Simulation summary

| formula | space group | case | functional | remark | cell volume per atom [Å³/atom] | measured |
|---|---|---|---|---|---|---|
| 1:2 ordered perovskite barium calcium tantalate | - | - | MACE-MPA-0 (machine-learned potential) | - | 15 | - |
| BaCa2SrZn | P4/mmm | - | r2SCAN | - | 45 | - |
| MgAuZn2Se4 | I-42m | - | BLYP | - | 27 | - |
| Bi2Se2SnTe2 | R3m | +0.8% biaxial strain in the (0001) plane | vdW-DF-cx | - | 32 | - |
| C3NbTaW | Fmm2 | - | r2SCAN | - | 11 | - |
| Ba2N4TiZr | P4mm | - | r2SCAN | - | 17 | - |
| HfMgN2 | R-3m | at 10 GPa | SCAN0 | - | 10 | - |
| F2MgSSr | P4mm | - | AM05 | - | 17 | - |
| MoTa4Ti | P-1 | - | HSE06 | - | 17 | - |
| TiTaW2 | Pmmm | - | PBEsol | - | 16 | - |
| Na2O4SbY | P2/m | - | r2SCAN | - | 14 | - |
| HfSn2Te6 | P-3m1 | +2% biaxial strain in the (0001) plane | r2SCAN+D3(BJ) | - | 33 | - |
| NaN3 (sodium azide) | C2/m | - | PET-OMat-S (machine-learned potential) | - | 15 | - |
| Al2CdCl8Zn | P1 | - | r2SCAN+D3(BJ) | - | 26 | - |
| Au7Cu | Fm-3m | - | LDA | - | 16 | - |
| Pd3PtSi4Ti2Zr2 | Fmm2 | - | PBEsol | - | 17 | - |
| As2BiGd3 | P-3m1 | - | MACE-MPA-0 (machine-learned potential) | - | 28 | - |
| AsCuPd | P4/nmm | - | SOGGA11 | - | 15 | - |
| CdGaIrRh | F-43m | - | LDA+SOC | - | 14 | - |
| AlGa2In2Sb5 | R3m | - | TM | doubtful: the cell isn't fully relaxed | 31 | - |
| BCNi4Sc2Si2 | Amm2 | - | HSE06 | - | 11 | - |
| In5GaP5As | P3m1 | -1% biaxial strain in the (11-20) plane | r2SCAN | - | 25 | - |
| RbLi2ScAs2 | P-3m1 | - | r2SCAN | - | 23 | - |
| TaSi2 (tantalum disilicide) | Fddd | - | r2SCAN | - | 15 | TaSi2 (P6422): volume 14.47 Å³/atom (diffraction) |